Within r2SCAN+rVV10, TlZn3PTe3 (R3m) is found to have a formation energy of -0.35 eV atom⁻¹.

Within HSE06, ReP$_3$ (Pnma, orthorhombic) is found to have a calculated bandgap energy of 0.55 eV.

Y$_3$Pt$_5$Al$_6$ (Immm, orthorhombic) was studied in r2SCAN, where its volume equals 17.7 A^3/atom.

potassium trichlorocuprate(II) (Cmcm, orthorhombic) was studied in r2SCAN+rVV10, where its largest local moment equals 0.58 Bohr magnetons, its saturation magnetisation μ_0M_s equals 0.00 T and its E(lowest non-FM order) − E(FM) equals -2 meV per magnetic atom.

Within r2SCAN, Mn$_3$Fe$_3$O$_8$ (R-3m, rhombohedral) is found to have a largest local moment of 3.85 Bohr magnetons, a saturation magnetisation μ_0M_s of 0.70 T, an absolute value of the spin polarization at E$_F$ of 96 % and an E(lowest non-FM order) − E(FM) of -363 meV per magnetic atom.

Within PBE, Li2(HF2)F (P-6m2) is found to have a magnetic moment per atom of 0.00 μB/atom.

Within r2SCAN+rVV10, Rb$_2$ThCl$_6$ (Fm-3m, cubic) is found to have a shear modulus G of 7 GPa and a modulus of elasticity in tension of 18 GPa.

Within r2SCAN, OsPTe (P2$_1$/c, monoclinic) is found to have a crystal density of 10.26 g/cm3, a formation energy ΔE$_{cp}$ relative to the most competing phases of 94 meV atom⁻¹ and a cohesion energy of 4.93 eV atom⁻¹.

Within PBE, Sr$_2$FeO$_3$F (P4/nmm, tetragonal) is found to have a volume of 14.2 A^3/atom. Experiment gives it a volume of 14.05 Å³/atom (293 K, diffraction).

Within r2SCAN+rVV10, hexagonal lithium zinc antimonide (P6$_3$mc, hexagonal) is found to have a formation energy of -0.44 eV atom⁻¹.

Cs2K2Au2O (I4/mmm) was studied in r2SCAN, where its volume equals 35.8 A^3/atom.

Within r2SCAN+U, Li2NiAlO4 (P2/m) is found to have a formation energy of -2.28 eV atom⁻¹.

FeB (Cmcm) was studied in LDA, where its volume equals 7.4 A^3/atom. In experiments on FeB (Pnma), the volume is 8.23 Å³/atom (300 K, diffraction).

NaFe11O16 (C2) was studied in r2SCAN+U, where its crystal density equals 4.83 g/cm3 and its formation energy ΔE$_{cp}$ relative to the most competing phases equals 26 meV atom⁻¹.

Hf$_3$Ta$_2$Ga$_4$ (P6$_3$/mcm, hexagonal) was studied in r2SCAN, where its crystal density equals 12.36 g/cm3, its formation energy ΔE$_{cp}$ relative to the most competing phases equals 40 meV atom⁻¹, its cohesion energy equals 5.63 eV atom⁻¹ and its D(E$_F$) equals 0.58 per eV per atom.

Within r2SCAN, LaBi2O4I (P4/mmm) is found to have a bulk modulus B$_0$ of 66 GPa.